DFT results

Ta2ZrN3 (P-6m2) was studied in LDA (VWN), where its theoretical electronic band gap equals 0.00 eV. Within DFT (PBE), beta-beryllia ((001) biaxial strain, ε = -1%) is found to have an ε_s of 7.0. Experiment gives unstrained BeO (P63mc) a static permittivity of 6.8 (99.5% BeO ceramic). Within DFT (PBEsol), chalcopyrite CuGaSe2 (I-42d) (-1% uniaxial strain along [110]) is found to have an atomic volume of 21.4 Å³ per atom. In the lab, unstrained CuGaSe2 (I-42d) shows a volume of 21.76 Å³/atom (293 K, diffraction). Within PET-OMAD-S (machine-learned potential), W2NbCN2 (P3m1) is found to have a shear modulus (VRH average) of 176.8 GPa, a Young's modulus (Voigt–Reuss–Hill average) of 451.5 GPa, a C11 of 561.8 GPa, a C12 of 205.5 GPa, a C13 of 211.3 GPa and a C33 of 664.5 GPa. Within DFT (PBEsol), GaAlO3 (Cm) (biaxially strained by +1.5% in the (001) plane, cell otherwise fixed) is found to have a strain energy of 5.743 meV atom⁻¹ and an average of the two in-plane principal stresses (tension taken as positive) of 5.987 GPa. Within optB86b-vdW, TiTaCu2 (Pmm2) is found to have a density of states within about 0.2 eV of the Fermi energy of 0.671 states/eV per atom and a Fermi-surface average of v_F of 3.752 10⁵ m/s. vanadium dioxide(R) (constrained to the TiO2 lattice) was studied in PBEsol+U, where its net spin moment equals 0.33 μB per atom. Within DFT-LDA, PZT 50/50 (Pb2ZrTiO6) (P4/mmm) (under 6 GPa) (remark: doubtful) is found to have an effective mass of electrons of 0.67 m0.